{"compound": "Ag2B2SSe3", "space_group": "#5", "method": "r2SCAN+D3(BJ)-ATM", "ε_∞ (isotropic average)": 7.920, "directionally averaged long-wavelength refractive index": 2.814}
{"compound": "MgCeCo2P2", "space_group": "#164", "method": "DFT (LDA)", "ΔH_f [eV per atom]": -0.87}
{"compound": "NaAlMo2O8", "space_group": "#164", "method": "LDA+U", "remark": "doubtful", "directional harmonic mean hole mass ⟨1/m_h*⟩⁻¹ [m₀]": 2.505}
{"compound": "LiZrRhSn", "space_group": "#216", "method": "DFT (LDA)", "Hill-averaged shear modulus G_H [GPa]": 75.55, "polycrystalline Young's modulus (Hill) [GPa]": 193.5, "elastic tensor component C11 [GPa]": 215.0, "elastic tensor component C12 [GPa]": 112.8, "elastic tensor component C44 [GPa]": 98.20}
{"compound": "RaCd2Sb2", "space_group": "#164", "method": "DFT-PBEsol", "elastic tensor component C33 [GPa]": 66.34, "elastic tensor component C44 [GPa]": 7.00, "Poisson's ratio (Hill)": 0.343, "longitudinal sound velocity v_l (polycrystalline) [km/s]": 2.903, "polycrystalline transverse sound velocity [km/s]": 1.419, "elastic Debye temperature θ_D [K]": 148.4}
{"compound": "La3Zn2Si", "space_group": "#65", "method": "BEEF-vdW", "V/N [Å³ per atom]": 26.6}
{"compound": "InGa5Sb4As2", "space_group": "#1", "method": "DFT-HSE06", "computed bandgap energy [eV]": 0.42}
{"compound": "Ti2Al", "space_group": "#194", "method": "DFT-PBEsol", "V/N [Å³ per atom]": 16.1}
{"compound": "Ta5Nb", "space_group": "#123", "method": "DFT-PBEsol", "lowest Γ-point phonon frequency excluding acoustic modes (imaginary reported as negative) [1/cm]": 57.61}
{"compound": "NaLa2AgTe4", "space_group": "#10", "method": "DFT-HSE06", "computed bandgap energy [eV]": 1.83}
{"compound": "ordered Hf0.75Zr0.25", "space_group": "#25", "method": "DFT-PBEsol", "lowest Γ-point phonon frequency excluding acoustic modes (imaginary reported as negative) [1/cm]": 65.60, "λ_e-ph": 0.446, "electronic mean free path at T = 300 K [nm]": 4.500}
{"compound": "MgCdZnSe3", "space_group": "#186", "method": "r2SCAN+rVV10", "directional harmonic mean hole mass ⟨1/m_h*⟩⁻¹ [m₀]": 0.507}
{"compound": "ordered LiCl0.75Br0.25", "space_group": "#221", "method": "PET-OMat-S (machine-learned potential)", "remark": "without LO-TO splitting", "highest optical phonon frequency at Γ [1/cm]": 276}
{"compound": "zinc blende CdSe", "space_group": "#216", "observed": "CdSe (P63mc): volume = 28.05 Å³/atom (diffraction)", "method": "bond-order (force field)", "V/N [Å³ per atom]": 27.6}
{"compound": "CdO", "space_group": "P63/mmc", "observed": "CdO (Fm-3m): bulk modulus = 147 GPa (powder, high-pressure X-ray diffraction)", "method": "DFT-PBEsol", "bulk elastic modulus [GPa]": 117}
{"compound": "GeSi3C3Sn", "space_group": "#8", "method": "vdW-DF3-opt1", "ΔH_f [eV per atom]": 0.27}
{"compound": "SnSe2O6", "space_group": "P21/c", "system": "-2.4% biaxial strain in the (100) plane", "method": "DFT (LDA)", "strain energy [meV per atom]": 2.785, "mean in-plane stress (negative in compression) [GPa]": -1.347}
{"compound": "β-cristobalite SiO2", "space_group": "#122", "system": "sheared by +3.6% between the [110] and [001] axes", "method": "MS2", "strain energy [meV per atom]": 1.501, "σ_shear [GPa]": 0.863}
{"compound": "TaIrGe", "space_group": "#187", "method": "vdW-DF-cx", "V/N [Å³ per atom]": 15.4}
{"compound": "HfRuIrAl", "space_group": "#216", "system": "+2% [111] uniaxial strain, lateral dimensions fixed", "method": "DFT-r2SCAN", "⟨d_NN⟩ [Å]": 2.707, "minimum distance from Al to its nearest neighbors [Å]": 2.706, "maximum first-shell bond length around aluminum [Å]": 2.765}
{"compound": "ZrGe2O6", "space_group": "P-31m", "method": "r2SCAN+D3(BJ)-ATM", "remark": "without LO-TO splitting", "highest optical phonon frequency at Γ [1/cm]": 774}
{"compound": "Ir6Cu3MgZn2", "space_group": "#35", "method": "DFT-PBEsol", "remark": "doubtful: it relaxed to a cell whose proportions differ from the given one's by over 8%", "V/N [Å³ per atom]": 13.6}
{"compound": "Li2InGaTe4", "space_group": "#82", "method": "DFT-HSE06", "crystallographic density D_x [g/cc]": 4.661, "⟨d_NN⟩ [Å]": 2.686, "cell parameter a [Å]": 6.416, "unit-cell edge length c [Å]": 12.27, "⟨d_NN⟩ (Te site, 4-fold coordination) [Å]": 2.740}
{"compound": "zircon-type TiSiO4", "method": "DFT-r2SCAN", "computed bandgap energy [eV]": 3.11}
{"compound": "KIrSe2", "space_group": "#166", "method": "PET-OMat-S+D3(BJ) (machine-learned potential)", "remark": "without LO-TO splitting", "highest optical phonon frequency at Γ [1/cm]": 219}
{"compound": "Sr2PtSe", "space_group": "#123", "method": "DFT-PBEsol", "V/N [Å³ per atom]": 28.9}
{"compound": "Ca2YCu3", "space_group": "#123", "method": "revTPSS", "remark": "doubtful: it includes the strain energy of another functional's geometry", "ΔH_f [eV per atom]": -0.02}
{"compound": "ZnSe", "space_group": "#87", "observed": "ZnSe (F-43m): formation enthalpy = -164.54 kJ/mol (298 K)", "method": "AM05", "remark": "doubtful: it includes the strain energy of another functional's geometry", "ΔH_f [eV per atom]": -0.55}
{"compound": "Au2CuSbSe4", "space_group": "I-42m", "system": "at 0.5 GPa", "method": "DFT-r2SCAN", "relative volume variation [%]": -0.786}
{"compound": "Na2CdO2", "space_group": "#139", "method": "PET-OMat-S (machine-learned potential)", "elastic tensor component C11 [GPa]": 65.51, "elastic tensor component C12 [GPa]": 19.75, "elastic tensor component C13 [GPa]": 20.46, "elastic tensor component C33 [GPa]": 160.2, "elastic tensor component C44 [GPa]": -2.06}
{"compound": "CsCl-type VRu", "observed": "volume = 13.50 Å³/atom (diffraction)", "method": "MS1", "V/N [Å³ per atom]": 13.3}
{"compound": "BaSeI", "space_group": "#12", "method": "DFT-PBEsol", "highest Γ-point phonon frequency of the simulation cell [1/cm]": 272.4}